First-principles data

Measurements on unstrained ZnS (4H, P63mc) find a band gap of 3.85 eV. We ran HSE06@PBE on 4H-zinc sulfide (#186) ((0001)-plane biaxial strain: -1.5%) and found that its theoretical band gap is 3.23 eV.
When a 2D sheet of tungsten disulfide is calculated with PET-OMat-S (machine-learned potential), the lowest zone-center optical phonon frequency (negative if imaginary) is 288.2 1/cm.
Measurements on BaCoO3 (P63/mmc) find an ordered moment of 0.53 μB (hexagonal, chains of face-sharing CoO6 octahedra, for Co, neutron powder diffraction). When hexagonal barium cobaltite is calculated with PBEsol, the average DOS within approximately ±0.2 eV of the Fermi level is 0.469 states/eV per atom, the electron spin polarization in an energy window around EF is -95.08 % and the highest spin magnetic moment among all atomic sites is 0.791 μ_B.
We ran r2SCAN on RbCuFeF5 (Imma) and found that its net magnetization is 0.62 μB per atom.
When InGa4AlAs6 (#156) (-1.5% axial strain in the [0001] direction) is calculated with PBEsol, the atomic volume is 23.4 Å³/atom.
We ran PBE on Pb2SbCl (P3m1) (remark: without LO-TO splitting) and found that its maximum zone-center phonon frequency (no LO-TO splitting) is 126 1/cm.
We ran PBEsol on RhCo (#166) (at 3 GPa) and found that its net magnetization is 1.06 μB per atom.
When ordered Hf0.5Zr0.5SiO4 (#21) is calculated with PBEsol, the enthalpy of formation is -3.09 eV per atom.
In the lab, Li2C2 (Immm) shows a formation enthalpy of -59.4 kJ/mol (298 K). We ran WC on LiC (#216) (remark: doubtful: it includes the strain energy of another functional's geometry) and found that its enthalpy of formation is 2.54 eV per atom.
We ran GFN1-xTB (tight binding) on ordered Si0.5Ge0.5 (#156) (at 1 GPa) and found that its atomic volume is 22.8 Å³/atom.
When LaRu2Si2 (#139) is calculated with LDA, the average DOS within approximately ±0.2 eV of the Fermi level is 0.444 states/eV per atom.
We ran PBEsol on TiNbN2 (#123) and found that its enthalpy of formation is -1.59 eV per atom.
We ran LAK on a sheet of GeSe (remark: doubtful) and found that its valence band maximum below the vacuum level is 6.27 eV.
We ran PBEsol on double perovskite LiLa2TaO6 ((001)-plane biaxial strain: +1%) and found that its atomic volume is 12.8 Å³/atom.
Experimentally, TiC (Fm-3m) has a = 4.318 Å (298 K) and a density of 4.92 g/cm³ (cubic, theoretical). When rock-salt titanium carbide (#225) is calculated with r2SCAN, the cell parameter a is 4.333 angstrom, the D_calc is 4.889 g/cm3, the average nearest-neighbor distance is 2.166 angstrom, the shortest center-to-vertex distance in the C coordination polyhedron is 2.166 angstrom and the first-shell C bond distance (max.) is 2.166 angstrom.
We ran PBE on BAlN2 (P-6m2) (remark: doubtful) and found that its directionally averaged hole effective mass (harmonic mean) is 1.238 m₀.
We ran PBEsol on titanium orthosilicate (#216) (remark: doubtful) and found that its directionally averaged hole effective mass (harmonic mean) is 1.641 m₀.
We ran BLYP on W2S3Se (P-6m2) (P-6m2 order with 15% unlike pairs) (remark: doubtful: it includes the strain energy of another functional's geometry) and found that its enthalpy of formation is -0.74 eV per atom.
When Mo4MnFeB4 (#83) is calculated with PBE, the theoretical band gap is 0.00 eV.
We ran LDA on Zn3InAlO6 (#160) ((0001)-plane biaxial strain: +0.5%) and found that its theoretical direct band gap is 1.420 eV.
We ran PET-OMAD-S (machine-learned potential) on Y5GaN6 (#187) and found that its enthalpy of formation is -1.45 eV per atom.
We ran r2SCAN+rVV10 on ordered Hf0.5Zr0.5S2 (#156) and found that its enthalpy of formation is -1.87 eV per atom.
When ordered AlSb0.5P0.5 (#160) (ordered, space group Pm, 50% unlike pairs) is calculated with PBEsol, the total-energy difference E − E(ordered R3m) is 0.000 meV per atom.
We ran PBE on Pb3ZrTi2O9 (#6) ((010)-plane biaxial strain: +1.6%) (remark: doubtful) and found that its directionally averaged hole effective mass (harmonic mean) is 0.647 m₀.